formula & symmetry & case & theory & phonon contribution to the basal-plane electrical resistivity at 300 K [uOhm cm] & ρc (phonon-limited, 300 K) [uOhm cm] & e-ph coupling constant & electron mean free path at 300 K [nm] & experiment \\
\hline
BaZnAl3 & I4mm, No. 107 & - & r²SCAN & 18.37 & 42.93 & 0.407 & 9.006 & - \\
Zr2NbC3 & I4/mmm, No. 139 & - & r²SCAN & 28.12 & 19.49 & 0.615 & 6.165 & - \\
Hf2TiAg & P4/mmm & - & r²SCAN & 47.39 & 91.01 & 0.512 & 3.472 & - \\
Nb2PtAl3 & P6_3/mmc, No. 194 & lattice fixed to that of Nb2NiAl3 & r²SCAN & 25.71 & 6.577 & 0.122 & 21.15 & - \\
Y3Mg2Al & P4/mmm, No. 123 & lattice fixed to that of Y3Ag2Al & r²SCAN & 75.20 & 81.45 & 0.601 & 2.898 & - \\
YTi3 & P6_3/mmc, No. 194 & lattice fixed to that of YZr3 & GGA-PBEsol & 117.6 & 187.8 & 0.731 & 1.542 & - \\
Hf2Ge & I4/mcm, No. 140 & - & r²SCAN & 35.60 & 13.67 & 0.297 & 9.541 & resistivity = 40 μΩ cm (polycrystal, 293 K, four-probe) \\
PtIn & P6_3/mmc, No. 194 & - & r²SCAN & 4.614 & 9.832 & 0.228 & 24.27 & - \\
silicon phosphide (SiP) & I4mm, No. 107 & - & r²SCAN & 3.345 & 26.76 & 0.310 & 24.06 & - \\
MgGa3 & I4/mmm, No. 139 & - & GGA-PBEsol & 9.676 & 10.43 & 0.880 & 7.778 & - \\
Pt3Ni3Ge2Si & P-62m, No. 189 & - & r²SCAN & 25.13 & 20.80 & 0.298 & 8.693 & - \\
Pd5CdAs & P4/mmm, No. 123 & - & r²SCAN & 9.039 & 7.749 & 0.169 & 18.80 & - \\